Simulation summary

gallium monoarsenide by DFT-PBEsol -> unit-cell parameter a 5.660 Å, D_calc 5.298 g/cm3, average nearest-neighbor distance ⟨dNN⟩ 2.451 Å, mean Ga–neighbor distance (4 nearest neighbors) 2.451 Å [measured: a = 5.65 Å (300 K), density = 5.316 g/cm³ (zincblende, 300 K)]
ordered Sn₀.₅Ge₀.₅Se (R3m, rhombohedral), (11-20) slab, slab thickness = 6.2 Å by optB88-vdW -> calculated energy gap 0.60 eV
marcasite-type osmium diphosphide, neutral P monovacancy, 24-atom simulation cell by DFT-r2SCAN -> calculated widest band gap in the vicinity of the Fermi level 0.573 eV, calculated E_LUMO − E_HOMO 0.000 eV [measured: undoped OsP2 (Pnnm): band gap = 1.2 eV (powder, 300 K, optical reflectance)]
TiSn₂S₄Se₂ (P3m1, trigonal), neutral Ti self-interstitial, relative to the pure elements, supercell of 36 atoms by DFT-r2SCAN (remark: doubtful: it includes the strain energy of another functional's geometry) -> E_form -1.77 eV
NbWS₄ (P-6m2, hexagonal), Sb dopant on a S site (next to 3 W), 1 in every 16 substituted by DFT (LDA) -> density of states N(E) averaged over approximately EF ± 0.4 eV 0.487 states/eV per atom
ordered Ge₀.₇₅Si₀.₂₅O₂ (C2/m, monoclinic), Al dopant on a Si site, 1 in every 4 substituted by DFT-PBEsol -> energy of substitution 1.01 eV
YCI (C2/m) by PBE+D3(BJ) -> formation energy -1.09 eV/atom
Cs₂SnBr₃I₃ (Fmm2, orthorhombic), S dopant on an I site (site 2 of 2), doped with 16.7% sulfur by PBE+D3(BJ) -> total spin magnetic moment of the cell 1 Bohr magnetons, largest local spin magnetic moment μ_spin 0.590 Bohr magnetons
CaZn₂Si₂ (Imm2, orthorhombic), (100) slab, slab thickness = 4.1 Å by DFT-PBE -> γ_surf 0.82 J/m²
In₂Al₅Ga₃Sb₁₀ (Pm, monoclinic) by B3LYP (remark: doubtful: it includes the strain energy of another functional's geometry) -> excess enthalpy over a mechanical mixture of R3m InGa₄Sb₅ and R3m InAl₄Sb₅ 1.841 meV/atom
AuAg (P-6m2, hexagonal), (11-20) slab, slab thickness = 7.2 Å by DFT-PBE -> work function Φ 4.62 eV
yttrium sesquioxide (R-3c, rhombohedral), Ti dopant on an Y site, 1 in every 12 substituted by DFT-PBE -> total spin magnetic moment of the cell 1 Bohr magnetons, largest local spin magnetic moment μ_spin 0.776 Bohr magnetons
RuCoAl₂ (P4/mmm, tetragonal), (110) slab, slab thickness = 6.2 Å by DFT-PBE (remark: doubtful: it includes the strain energy of another functional's geometry) -> γ_surf 2.17 J/m²
Hf₃Cu₄Ge₂ (P-62m, hexagonal), neutral Cu monovacancy (9-fold site), 27-atom simulation cell by DFT (LDA) -> density of states N(E) averaged over approximately EF ± 0.4 eV 0.373 states/eV per atom
NbRu₂Al (Fm-3m, cubic) by DFT-PBEsol -> calculated energy gap 0.00 eV
LaYN₂ (P4/mmm, tetragonal) by MACE-MPA-0 (machine-learned potential) -> excess enthalpy over a mechanical mixture of Fm-3m LaN and Fm-3m YN 84.90 meV/atom
MoRuNi (C2/m), (100) surface, 9.3 Å film by r2SCAN+rVV10 -> work function Φ 4.48 eV
RhPd₂ (P-3m1, trigonal), neutral Pd monovacancy, in the palladium-rich limit, using a cell of 27 atoms by DFT-PBE -> E_form 1.25 eV
ScGaAlN3 (I4mm), Hg substituting for Al, under -2% of biaxial strain in the (001) plane, 1 in 5 by DFT-PBEsol (remark: doubtful: the moment doesn't fit the electron count, so bands are partly filled on this k-mesh) -> total spin magnetic moment of the cell 0.869 Bohr magnetons, largest local spin magnetic moment μ_spin 0.112 Bohr magnetons
In₂Ga₂AlAs₅ (Imm2, orthorhombic), (100) slab, slab thickness = 6.2 Å by DFT-PBE -> electron affinity χ 4.65 eV
Li2CaGeO4 (I-42m) by PBE+D3(BJ) -> calculated minimum direct energy gap 4.501 eV
CoSi2, (111) film, about 9 Å thick by DFT-PBEsol -> density of states N(E) averaged over approximately EF ± 0.2 eV 0.693 states/eV per atom
ordered Sc₀.₅In₀.₅N (R-3m, rhombohedral), O dopant on a N site, 1 in every 14 substituted by DFT-PBEsol -> unit-cell parameter a 3.245 Å, c-axis length 15.68 Å, mean distance between the dopant and its 6 nearest neighbours 2.339 Å, atomic volume change ΔΩ/Ω0 0.319 %
Ta₂NbGe₆ (C222, orthorhombic), (001) slab, slab thickness = 20.3 Å by optB88-vdW (remark: doubtful: it includes the strain energy of another functional's geometry) -> γ_surf 1.74 J/m²
rocksalt lead monosulfide by AM05 -> volume 26.5 Å³ per atom [measured: volume = 25.98 Å³/atom (200 K, diffraction)]
Sb₈S₆TeSe₅ (Pm, monoclinic) by r2SCAN+D3(BJ) -> D_calc 5.288 g/cm3, average nearest-neighbor distance ⟨dNN⟩ 2.586 Å, unit-cell parameter a 11.39 Å, b-axis lattice constant 3.933 Å, c-axis length 11.83 Å, conventional-cell β 90.31 degrees
FeNiB (Ima2, orthorhombic) by DFT-PBEsol -> density of states N(E) averaged over approximately EF ± 0.2 eV 0.783 states/eV per atom, DOS spin polarization near EF -33.99 %, largest local spin magnetic moment μ_spin 1.762 Bohr magnetons
TaNb3 (Fm-3m), (110) surface, 4.7 Å film by DFT-r2SCAN -> work function Φ 4.51 eV
Al6P5As (P3m1), neutral Al vacancy (site 5 of 6), 36-atom cell by DFT-PBE (remark: doubtful) -> total spin magnetic moment of the cell 0.979 Bohr magnetons
theta-tantalum(III) nitride (P-6m2, hexagonal), O dopant on a N site, 1 in every 18 substituted by DFT-PBEsol -> energy of substitution -0.30 eV
ordered In₀.₆Ga₀.₄As (I-4m2, tetragonal), (100) slab, slab thickness = 8.5 Å by DFT (LDA) -> IP 4.94 eV
Na2TeO3 (Pma2), (100) surface, 10.6 Å film by DFT-PBE -> electron affinity χ 1.42 eV